Computed values

Calculations on rubidium magnesium telluride (Rb2Mg3Te4) [Pm] with r2SCAN+rVV10 yield a cell volume per atom of 35.6 A^3/atom.
With r2SCAN+rVV10, we obtain for strontium bismuth bromide (Sr3Bi2Br2) [P4/nmm] a cell volume per atom of 34.7 A^3/atom.
Calculations on Ta7MnFe8Sb8 [F-43m] with r2SCAN meta-GGA yield a cell volume per atom of 17.2 A^3/atom.
Calculations on sodium zinc aluminum sulfide (NaZnAlS3) [Cc] with r2SCAN meta-GGA yield a cell volume per atom of 21.9 A^3/atom.
Calculations on NaYVWO6 [P21] with r2SCAN+U yield a cell volume per atom of 11.4 A^3/atom.
Calculations on Al4GeP4S [P3m1] with HSE06+D3 yield a cell volume per atom of 20.4 A^3/atom.
With HSE06 hybrid DFT, we obtain for gallium aluminum phosphide (GaAlP2) [P-4m2] a cell volume per atom of 20.4 A^3/atom.
Calculations on Nb3W [Fm-3m] with r2SCAN meta-GGA yield a cell volume per atom of 17.4 A^3/atom.
Calculations on Lu3Se4 [C2/m] with r2SCAN+rVV10 yield a cell volume per atom of 24.8 A^3/atom.
Calculations on Ge2OF5 [C2] with r2SCAN+rVV10 yield a cell volume per atom of 12.1 A^3/atom.
With HSE06 hybrid DFT, we obtain for magnesium gallium nitride (MgGa2N2) [R-3m] a cell volume per atom of 11.6 A^3/atom.
Calculations on strontium nickel oxide (Sr4Ni3O9) [P321] (no spin) with r2SCAN+U yield a cell volume per atom of 12.5 A^3/atom.
Calculations on yttrium scandium selenide (YScSe2) [R-3m] with r2SCAN meta-GGA yield a cell volume per atom of 22.1 A^3/atom.
With r2SCAN meta-GGA, we obtain for sodium magnesium cadmium phosphide (Na2MgCdP2) [P3m1] a cell volume per atom of 20.0 A^3/atom.
Calculations on BaMoO4 [P21/c] with r2SCAN+U yield a cell volume per atom of 17.2 A^3/atom. Measurements on BaMoO4 (I41/a) find a volume of 16.67 Å³/atom (298 K, diffraction).
With r2SCAN+U, we obtain for copper palladium oxide (CuPdO2) [Pmmm] a cell volume per atom of 11.7 A^3/atom.